| Crystal | Symmetry | Case | Functional | Result | observed |
|---|---|---|---|---|---|
| CuIn3Se5 | P1 | (01-1) facet | r2SCAN+rVV10 | surface energy per unit area 0.58 J m-2 | - |
| SnSe2 | Fd-3m | - | r2SCAN | bulk modulus B0 37 GPa | - |
| SiTe2O8 | P-1 | (001) facet | r2SCAN | surface energy per unit area 1.50 J m-2 | - |
| Hf2Zr2Os2PdPtSb4 | R3m | - | r2SCAN | atomic volume 21.3 Å3/atom | - |
| HfBi | P4/nmm | - | r2SCAN | G 17 GPa; modulus of elasticity 45 GPa | - |
| ZnGeTe2 | I-42d | - | r2SCANh | atomic volume 33.1 Å3/atom | - |
| SnGeSe2 | P21/c | temperature: 300 | derived from AMSET without the carriers' screening of phonons (r2SCAN's bands fitted to HSE06's, with spin-orbit coupling), and from the phonons' Boltzmann equation (r2SCAN+rVV10) | ZT_max (n-type, T = 600 K, κph scaled from 300 K) 1.44 | - |
| HfGeS3 | Pnma | (101) facet | r2SCAN | surface energy per unit area 0.08 J m-2 | - |
| ZnSeO3 | Pnma | - | r2SCAN+D4 | atomic volume 11.3 Å3/atom | ZnSeO3 (Pbca): volume 13.40 Å³/atom (diffraction) |
| Si7P8 | C2/m | - | HSE06 | atomic volume 24.0 Å3/atom | - |
| Ba2ZrTeO6 | Fm-3m | - | r2SCAN | bulk modulus B0 147 GPa | - |
| AsOCl | P2_12_12_1 | (103) facet | r2SCAN+D4 | surface energy per unit area 0.14 J m-2 | - |
| Ca3Ni8ScO16 | Pm | - | r2SCAN | largest atom-resolved magnetic moment 1.31 μ_B; saturation magnetisation μ_0M_s 0.39 T; absolute value of the spin polarization at EF 100 %; energy by which FM order is favored over the best competing order 8 meV per magnetic atom | - |
| Cs7Li4TlTa4O16 | P1 | (010) facet | r2SCAN | surface energy per unit area 0.16 J m-2 | - |
| NaCaTmS3 | Imm2 | - | r2SCAN+rVV10 | bulk modulus B0 63 GPa | - |
| LaZnO | R-3m | - | r2SCAN | CIELAB a* − b* -3.0 | - |
| Ag2BiInS4 | P2/c | - | r2SCAN | E_form -0.39 eV per atom | - |
| NaBi3 | Pm-3m | - | r2SCAN+rVV10 | crystal density 9.16 g/cm^3; formation energy with respect to competing phases 74 meV per atom; cohesive energy per atom 2.31 eV per atom; N(EF) 0.57 per eV per atom | - |
| LiNbRhTl | F-43m | - | r2SCAN | G 56 GPa; modulus of elasticity 148 GPa | - |
| ScAlCTe | Pna2_1 | - | r2SCAN | atomic volume 20.1 Å3/atom | - |
| PtAuInBi | P21/m | - | r2SCAN | crystal density 13.06 g/cm^3; formation energy with respect to competing phases 16 meV per atom; cohesive energy per atom 3.77 eV per atom; N(EF) 0.36 per eV per atom | - |
| ZrTeS | C2/m | temperature: 600, bands: hse06, doping: 20 | Boltzmann transport in two models of scattering (r2SCAN's bands fitted to HSE06's, with spin-orbit coupling) | two-signed S(600 K) 0.0 uV/K | - |
| CdGaF5 | C2/c | carriers: electrons | HSE06 with spin-orbit coupling where it matters, over all directions | effective mass of electrons 0.46 m₀ | - |
| Rb2GeBr6 | Fm-3m | - | r2SCAN+rVV10 | E_form -1.26 eV per atom | - |